{"compound": "Co2 Ni3 Si10", "space_group": "I4/mmm", "system": "biaxial ε∥ = -4.5%, (001) plane", "method": "WC", "calculated electronic band gap [eV]": 0.00}
{"compound": "As1 Ga5 P4", "space_group": "R3m", "system": "ε_[1-100] = +1.6%, uniaxial", "measured": "GaP0.8As0.2 (alloy, F-43m): smallest direct gap 2.44 eV (polycrystal, 1e+17 carriers per cm³, 300 K, electroreflectance)", "method": "DFT-PBEsol", "calculated min. direct gap [eV]": 1.121}
{"compound": "rutile-type tantalum dioxide", "system": "biaxial ε∥ = +0.5%, (001) plane", "method": "DFT-PBE", "density of states within about 0.2 eV of the Fermi energy [states/eV per atom]": 0.396, "strain energy [meV atom⁻¹]": 0.711, "⟨σ∥⟩ (tension positive) [GPa]": 2.099}
{"compound": "O12 Te1 W3", "space_group": "Pmmm", "method": "DFT-PBE", "D_calc [g cm⁻³]": 6.475, "mean distance to the closest neighbouring atom [Å]": 1.907, "lattice constant a [Å]": 3.824, "b lattice parameter [Å]": 5.407, "c [Å]": 10.80, "mean distance d_avg of the 6 nearest atoms from the Te site [Å]": 1.919}
{"compound": "TaNb3", "space_group": "Fm-3m", "system": "+1% biaxial strain in the (001) plane", "method": "DFT-PBEsol", "volume per atom [A^3/atom]": 17.7}
{"compound": "Nb1 O5 Ta1", "space_group": "Pm", "system": "ε_[100] = -0.75%, uniaxial", "method": "MACE-MPA-0 (machine-learned potential)", "remark": "doubtful", "volume per atom [A^3/atom]": 14.3}
{"compound": "S2 Se1 Sn3", "space_group": "I4/mmm", "method": "DFT (LDA)", "volume per atom [A^3/atom]": 24.0}
{"compound": "rhombohedral graphite (C)", "space_group": "R-3m", "system": "started as R-3m (form 1)", "measured": "volume 8.74 Å³/atom (diffraction)", "method": "GFN1-xTB (tight binding)", "volume per atom [A^3/atom]": 8.6}
{"compound": "chromium(III) chloride", "system": "nanosheet, biaxially strained in plane by +3%", "method": "MS2", "conduction band minimum below the vacuum level [eV]": 4.40}
{"compound": "sodium bismuth sulfide", "space_group": "R-3m", "system": "biaxial ε∥ = +1.6%, (0001) plane", "measured": "NaBiS2 (alloy, Fm-3m): band gap 1.4 eV (nanostructure, optical absorption)", "method": "r2SCAN+D3(BJ)", "calculated min. direct gap [eV]": 1.790}
{"compound": "Ru2Br3I3", "space_group": "Amm2", "system": "+1.6% biaxial strain in the (100) plane", "method": "PBE+D3(BJ)", "lattice constant a [Å]": 5.953, "b lattice parameter [Å]": 11.69, "c [Å]": 6.790, "D_calc [g cm⁻³]": 5.784, "mean distance to the closest neighbouring atom [Å]": 2.585, "shortest Br–neighbor distance in the first coordination shell [Å]": 2.537}
{"compound": "tetradymite-type Sb2SeTe2", "space_group": "R-3m", "system": "-0.75% biaxial strain in the (0001) plane", "measured": "unstrained Sb2SeTe2 (rhombohedral tetradymite-type, R-3m): highest zone-centre phonon 168 cm⁻¹ (300 K, polarised micro-Raman)", "method": "PBE+D3(BJ)", "remark": "without LO-TO splitting", "top zone-centre optical mode [cm-1]": 183}
{"compound": "Sc5AlIn2N8", "space_group": "P2", "system": "-2.25% biaxial strain in the (001) plane, other dimensions held", "method": "mBJ", "remark": "doubtful", "electron effective mass [mₑ]": 0.57}
{"compound": "Cr1 F6 K2 Mg1", "space_group": "I4/mmm", "system": "pressure: 10 GPa", "method": "PBE0", "maximum atom-resolved spin moment [μB]": 3.749}
{"compound": "Ag1 Cu3 O2", "space_group": "Cmce", "system": "biaxial ε∥ = +2%, (001) plane", "method": "PBE+D3(BJ)+U", "calculated electronic band gap [eV]": 0.60}
{"compound": "Cd1 Pb1 Zn2", "space_group": "F-43m", "method": "DFT (r2SCAN)", "remark": "doubtful", "volume per atom [A^3/atom]": 21.7}
{"compound": "C1 Nb2 O2 Ta1", "space_group": "Cm", "method": "DFT-PBE", "lattice constant a [Å]": 7.862, "b lattice parameter [Å]": 2.969, "c [Å]": 5.946, "D_calc [g cm⁻³]": 9.982, "mean distance to the closest neighbouring atom [Å]": 2.234, "angle β between the conventional lattice vectors a and c [degrees]": 100.0}
{"compound": "Ca1 Co1 F6 Na1", "space_group": "C2/c", "method": "DFT (r2SCAN)", "magnetic moment per atom [Bohr magnetons per atom]": 0.45}
{"compound": "niobium pentoxide", "space_group": "Cmmm", "system": "ε_[100] = +1.6%, uniaxial", "measured": "unstrained Nb2O5 (C2/c): volume 11.91 Å³/atom (diffraction)", "method": "DFT-PBE", "volume per atom [A^3/atom]": 14.2}
{"compound": "SrHfP2", "space_group": "R-3m", "method": "DFT-PBEsol", "remark": "without LO-TO splitting", "top zone-centre optical mode [cm-1]": 326}
{"compound": "Cu3 Pt1", "space_group": "Imm2", "method": "MACE-MPA-0 (machine-learned potential)", "volume per atom [A^3/atom]": 13.0}
{"compound": "C3 Ta2 V1", "space_group": "P-3m1", "system": "ε_[0001] = -2.4%, uniaxial", "method": "MACE-MPA-0 (machine-learned potential)", "strain energy [meV atom⁻¹]": 8.238, "uniaxial stress σ (positive in tension) [GPa]": -10.42}
{"compound": "Pb3ZrTi2O9", "space_group": "Pm", "method": "DFT-PBEsol", "volume per atom [A^3/atom]": 13.2}
{"compound": "Cu1 Mn1 Sb1", "space_group": "I-4m2", "system": "ε_[110] = -1%, uniaxial", "method": "DFT-PBE", "lattice constant a [Å]": 4.307, "c [Å]": 6.083, "D_calc [g cm⁻³]": 7.073, "mean distance to the closest neighbouring atom [Å]": 2.636, "shortest Sb–neighbor distance in the first coordination shell [Å]": 2.636, "first-shell Sb bond distance (max.) [Å]": 2.636}
{"compound": "WN", "space_group": "P63/mmc", "system": "+1.5% uniaxial strain along [1-100]", "method": "SevenNet-0 (machine-learned potential)", "strain energy [meV atom⁻¹]": 2.275, "uniaxial stress σ (positive in tension) [GPa]": 4.698}
{"compound": "iron", "space_group": "Fm-3m", "method": "RPBE", "density of states within about 0.2 eV of the Fermi energy [states/eV per atom]": 1.771, "⟨vF⟩ [10⁵ m/s]": 3.485, "energy relative to bcc [meV atom⁻¹]": 247.4}
{"compound": "zinc blende gallium arsenide", "space_group": "F-43m", "system": "biaxial ε∥ = +2%, (001) plane", "measured": "unstrained GaAs (F-43m): highest zone-centre phonon 267.5 cm⁻¹ (zone-centre TO phonon)", "method": "GFN1-xTB (tight binding)", "remark": "without LO-TO splitting", "top zone-centre optical mode [cm-1]": 207}
{"compound": "Fe4 Mn1", "space_group": "I4/mmm", "method": "DFT-PBE", "remark": "doubtful", "formation energy per atom [eV atom⁻¹]": 0.07}
{"compound": "Hf1 S2 Se2 Sn1", "system": "nanosheet, +1.5% uniaxial strain along the shortest lattice vector, other dimensions fixed", "method": "DFT-PBEsol", "remark": "doubtful", "WF [eV]": 5.92}
{"compound": "Ba3 O9 Sn1 Ti2", "space_group": "Cmmm", "method": "LDA+U", "remark": "doubtful", "electron effective mass [mₑ]": 1.40}
{"compound": "As1 B3 O6", "space_group": "C2", "system": "ε_[001] = +3%, uniaxial", "method": "DFT (LDA)", "strain energy [meV atom⁻¹]": 4.306, "uniaxial stress σ (positive in tension) [GPa]": 4.861}
{"compound": "rock salt aluminum arsenide", "space_group": "Fm-3m", "measured": "AlAs (F-43m): formation enthalpy -120 kJ/mol", "method": "DFT-PBEsol", "formation energy per atom [eV atom⁻¹]": -0.23}